{"compound": "tetragonal ordered ZnSe0.5S0.5", "space_group": "P-4m2", "system": "+2% biaxial strain in the (001) plane", "method": "CHGNet 0.3.0 (machine-learned potential)", "lowest q = 0 optical phonon frequency ν_opt (minus sign if imaginary) [cm-1]": 112.2}
{"compound": "cubic lithium hydride (LiH)", "space_group": "Fm-3m", "system": "-1% uniaxial strain along [111]", "method": "DFT (PBE)", "a-axis lattice constant [angstrom]": 3.989, "crystallographic density Dx [g/cm^3]": 0.832, "nearest-neighbor distance averaged over all atoms [angstrom]": 1.995, "shortest bond length from H to its first coordination sphere [angstrom]": 1.995, "largest H–ligand distance in the first coordination shell [angstrom]": 1.995, "average lateral strain [%]": 0.045, "measured": "unstrained LiH (Fm-3m): density 0.78 g/cm³ (288 to 293 K); unstrained LiH (cF8, Fm-3m): a = 4.09 Å"}
{"compound": "Zr4N4Cl3Br", "system": "2D sheet", "method": "hybrid DFT (HSE06)", "calculated bandgap energy [eV]": 2.93}
{"compound": "TaSi2C3", "space_group": "P3m1", "system": "-2.4% biaxial strain in the (0001) plane", "method": "DFT (r2SCAN)", "volume per atom [Å^3/atom]": 11.2}
{"compound": "orthorhombic CaSbCl", "space_group": "Fmmm", "method": "DFT-LDA", "calculated bandgap energy [eV]": 0.00}
{"compound": "MgAg2SnSe4", "space_group": "C2/m", "method": "MS2", "remark": "doubtful: it includes the strain energy of another functional's geometry", "heat of formation [eV/atom]": -0.44}
{"compound": "cubic W2NaO4", "space_group": "Fd-3m", "system": "at 3 GPa", "method": "DFT (PBEsol)", "D(E) averaged from about 0.4 eV below to about 0.4 eV above EF [states/eV per atom]": 0.645}
{"compound": "CoNi3Si2", "space_group": "P-3m1", "system": "on the lattice of RuNi3Si2", "method": "DFT (PBE)", "remark": "doubtful: the average over energy may be far from the value at the Fermi level itself, and can even change the other way", "D(E) averaged from about 0.2 eV below to about 0.2 eV above EF [states/eV per atom]": 0.606}
{"compound": "tetragonal ZrTi5CrN7", "space_group": "I4mm", "system": "+3.6% shear strain between [001] and [100]", "method": "DFT (r2SCAN)", "D(E) averaged from about 0.4 eV below to about 0.4 eV above EF [states/eV per atom]": 0.394, "near-EF spin polarization [%]": 1.18, "largest atomic spin magnetic moment [Bohr magnetons]": 2.247}
{"compound": "cubic tungsten trisulfide (WS3)", "space_group": "Pm-3m", "system": "+1.2% biaxial strain in the (111) plane", "method": "PET-OMAD-S (machine-learned potential)", "lowest q = 0 optical phonon frequency ν_opt (minus sign if imaginary) [cm-1]": 32.18}
{"compound": "MgSnN2", "space_group": "P3m1", "system": "-3% biaxial strain in the (0001) plane, other dimensions held", "method": "WC", "remark": "without LO-TO splitting", "ω_max(Γ) [cm-1]": 683}
{"compound": "monoclinic SnGeSiN4", "space_group": "Pm", "system": "+1% uniaxial strain along [100]", "method": "DFT (PBEsol)", "volume per atom [Å^3/atom]": 12.8}
{"compound": "tetragonal niobium arsenide (NbAs)", "space_group": "I4_1md", "method": "SevenNet-0 (machine-learned potential)", "volume per atom [Å^3/atom]": 18.0, "measured": "volume 17.39 Å³/atom (diffraction)"}
{"compound": "orthorhombic ordered Mg0.5Zn0.5O", "space_group": "Pmc2_1", "system": "+3% shear strain between [001] and [100]", "method": "vdW-DF", "calculated bandgap energy [eV]": 2.17, "measured": "Mg0.5Zn0.5O (alloy): band gap 4.5 eV (film)"}
{"compound": "rhombohedral ordered Ga0.5Al1.5O3", "space_group": "R-3", "method": "DFT (PBEsol)", "volume per atom [Å^3/atom]": 9.4}
{"compound": "monoclinic In5N2P3", "space_group": "Cm", "system": "-3% biaxial strain in the (11-20) plane, other dimensions held", "method": "DFT (r2SCAN)", "D(E) averaged from about 0.2 eV below to about 0.2 eV above EF [states/eV per atom]": 0.060, "elastic strain energy [meV per atom]": 25.52, "half-trace of the in-plane stress tensor (compression negative) [GPa]": -6.811}
{"compound": "trigonal SnHfS4", "space_group": "P-3m1", "system": "+1.2% biaxial strain in the (0001) plane", "method": "vdW-DF-cx", "elastic strain energy [meV per atom]": 3.105, "half-trace of the in-plane stress tensor (compression negative) [GPa]": 1.812}
{"compound": "SrSeO4", "space_group": "F-43m", "system": "on the lattice of BaSeO4", "method": "DFT (PBE)", "conduction-band effective mass [mₑ]": 0.43}
{"compound": "hexagonal ordered Ni2Si0.5Ge0.5", "space_group": "P-6m2", "method": "DFT (PBE)", "D(E) averaged from about 0.2 eV below to about 0.2 eV above EF [states/eV per atom]": 0.582}
{"compound": "pyrochlore V2Lu2O7", "method": "PBE+U", "volume per atom [Å^3/atom]": 11.3}
{"compound": "RbBaCrO3", "space_group": "Cmce", "method": "PBE+U", "a-axis lattice constant [angstrom]": 5.962, "lattice parameter b [angstrom]": 11.77, "unit-cell edge length c [angstrom]": 13.18}
{"compound": "Ge3C", "space_group": "P3m1", "method": "PET-OMAD-S (machine-learned potential)", "heat of formation [eV/atom]": 0.50}
{"compound": "NiSb2", "space_group": "Pnnm", "system": "-2.4% biaxial strain in the (001) plane", "method": "DFT (PBEsol)", "calculated bandgap energy [eV]": 0.00}
{"compound": "monoclinic Ti3ZrSi3Ge", "space_group": "Pm", "method": "DFT (PBE)", "D(E) averaged from about 0.2 eV below to about 0.2 eV above EF [states/eV per atom]": 0.364}